Calculated properties

crystal  symmetry  functional  remark  result  lab value
rhombohedral Al₃FeO₆  #146  r2SCAN+U  -  elastic shear modulus 139 GPa; Young's modulus 350 GPa  -
tetragonal In₂Ba₃S₅I₂  #139  r2SCAN  -  volume per atom 31 Å³/atom  -
cubic Mg₂BaF₆  #225  HSE06  -  ΔEf -3.8 eV per atom  -
orthorhombic Co₄ZnSiO₈  #44  r2SCAN+U  -  ΔEf -1.6 eV per atom  -
tetragonal Cu₂LiPS₄  #121  r2SCAN  -  volume per atom 18 Å³/atom  -
orthorhombic Na₂OHI  #62  PBE  -  mass density 2.25 g/cm³; decomposition energy (negative if stable) 5 meV atom⁻¹; atomization energy per atom 3.07 eV per atom  -
orthorhombic Ni₂Sc₃Si₃  #63  r2SCAN  -  total magnetic moment per atom 0.0 μ_B/atom  -
hexagonal NiLa₄Sb₂As₂  #194  r2SCAN  -  K0 71 GPa  -
orthorhombic Si₂CN  #58  r2SCAN  -  elastic shear modulus 133 GPa; Young's modulus 316 GPa  -
NiTa4Te4  P4/m  r2SCAN+rVV10  the magnetic order is undecided  largest atomic magnetic moment 0.26 Bohr magnetons; magnetisation μ0M 0.02 T; modulus of the electron spin polarization P(EF) 1 %  -
CaHfO2(OH)2  Fdd2  r2SCAN+rVV10  -  elastic shear modulus 68 GPa; Young's modulus 173 GPa  -
monoclinic RuCrCa₂O₆  #14  r2SCAN+rVV10  -  ΔEf -2.5 eV per atom  -
orthorhombic Ga₃Ni₅  #25  r2SCAN  -  volume per atom 12 Å³/atom  Ga3Ni5 (Cmmm): volume 11.92 Å³/atom (diffraction)
rhombohedral Co₃LaH  #160  r2SCAN  the magnetic order is undecided  total magnetic moment per atom 0.0 μ_B/atom  -
CuCl4  P-1  r2SCAN+rVV10  -  volume per atom 24 Å³/atom  -
tetragonal YOI  #129  HSE06+D3  -  theoretical Eg (direct) 4.63 eV; mass density 5.73 g/cm³; decomposition energy (negative if stable) -126 meV atom⁻¹  -
cubic Hg₈PdMn  #221  r2SCAN  -  mass density 11.61 g/cm³; atomization energy per atom 1.16 eV per atom; N(EF) 0.28 per eV per atom  -
cubic MnZn₃Se₄  #215  PBEsol+DMFT at 600 K, paramagnetic  -  largest equal-time local moment ⟨m_z²⟩^(1/2) from dynamical mean-field theory (DMFT) 4.82 Bohr magnetons; largest long-lived local moment along one axis in paramagnetic DMFT 4.8 Bohr magnetons; PM-phase electronic gap within DMFT 1.9 eV  -
hexagonal VUPa  #194  PBE  -  mass density 15.32 g/cm³; decomposition energy (negative if stable) 71 meV atom⁻¹; atomization energy per atom 6.13 eV per atom; N(EF) 1.93 per eV per atom  -
3R-ZrCl₂  #160  r2SCAN+rVV10  -  mass density 4.19 g/cm³; decomposition energy (negative if stable) -103 meV atom⁻¹; atomization energy per atom 4.91 eV per atom  -
monoclinic VNBr₂  #12  r2SCAN+rVV10  -  volume per atom 23 Å³/atom  -
LiCrSnO4  Imma  r2SCAN+U  -  largest atomic magnetic moment 2.47 Bohr magnetons; magnetisation μ0M 0.00 T; energetic preference for ferromagnetism over the lowest-lying alternative ordering -7 meV per magnetic atom  -
monoclinic Co₁₃La₂Si₄  #12  PBE  -  ΔEf -0.3 eV per atom  -
rhombohedral EuSr₂SbO₆  #148  r2SCAN  -  magnetovolume expansion 0.31 %; magnetic deformation parameter (ΣM) 0.26 %  -
tetragonal In₄CoMgCe  #123  r2SCAN  -  elastic shear modulus 41.7 GPa; Young's modulus 102 GPa  -
hexagonal Zn₂Li₄GeSi  #187  r2SCAN  -  mass density 3.39 g/cm³; decomposition energy (negative if stable) 0 meV atom⁻¹; atomization energy per atom 2.58 eV per atom; N(EF) 0.08 per eV per atom  -
monoclinic SnCo₂Na₂Se₅  #5  BEEF-vdW  -  total magnetic moment per atom 0.0 μ_B/atom  -
orthorhombic ZnK₃PH₂  #44  r2SCANh  -  ΔEf -0.3 eV per atom  -
monoclinic TiMn₂O₅  #9  r2SCAN+U  -  theoretical Eg (direct) 0.81 eV  -
rhombohedral RhOs₃Si₄  #146  r2SCAN  -  theoretical band gap 0.0 eV  -
orthorhombic CuNi₄CaSi₃  #63  r2SCAN  -  ΔEf -0.5 eV per atom  -
triclinic Ni₅Ba₂O₁₀Br₂  #2  r2SCAN+rVV10  the magnetic order is undecided  total magnetic moment per atom 0.0 μ_B/atom  -